| crystal | symmetry | case | functional | ΔG_pbx (pH 7, 1.23 V) [eV atom⁻¹] | fraction of atoms, not counting oxygen and hydrogen, that pass into solution or the gas phase at pH 7 and a potential of 1.23 V [%] | V(O-containing solid products)/V(parent) at pH 7, E = 1.23 V |
|---|---|---|---|---|---|---|
| Lu4Fe3O12 | C2 | pH: 7 | a Pourbaix diagram (r2SCAN+U, with tabulated energies of ions and oxides) | 0.16 | 57 | 0.3 |
| NaFe11O16 | C2 | pH: 7 | a Pourbaix diagram (r2SCAN+U, with tabulated energies of ions and oxides) | 0.14 | 8 | 0.9 |
| Cs3CuO3 | P63/m | pH: 7 | a Pourbaix diagram (r2SCAN, with tabulated energies of ions and oxides) | 0.92 | 75 | 0.1 |
| Li8Bi2O7 | Cm | pH: 7 | a Pourbaix diagram (r2SCAN, with tabulated energies of ions and oxides) | 0.61 | 80 | 0.4 |
| K2NiF4-type Sr2TiO4 | - | pH: 7 | a Pourbaix diagram (r2SCAN+rVV10, with tabulated energies of ions and oxides) | 0.34 | 67 | 0.3 |
| Zr3Ta5V16 | P-43m | pH: 7 | a Pourbaix diagram (r2SCAN, with tabulated energies of ions and oxides) | 8.52 | 46 | 1.8 |
| Ba2CoTaO6 | P4/mbm | pH: 7, window: pH | a Pourbaix diagram (r2SCAN+U, with tabulated energies of ions and oxides) | 0.20 | 50 | 0.5 |
| ZrFe2Si2 | I4/mmm | pH: 7 | a Pourbaix diagram (r2SCAN, with tabulated energies of ions and oxides) | 6.76 | 20 | 1.6 |
| Y3Co4Si11 | P4mm | pH: 7 | a Pourbaix diagram (r2SCAN, with tabulated energies of ions and oxides) | 7.22 | 78 | 0.4 |
| La2PdH3O2 | C2/m | pH: 7 | a Pourbaix diagram (r2SCAN, with tabulated energies of ions and oxides) | 1.36 | 67 | 0.2 |
| NaVW2O8 | P2 | pH: 7 | a Pourbaix diagram (r2SCAN+U, with tabulated energies of ions and oxides) | 0.22 | 100 | 0.0 |
| Fe3O4 | C2/m | pH: 7 | a Pourbaix diagram (r2SCAN+U, with tabulated energies of ions and oxides) | 0.15 | 0.0 | 1.0 |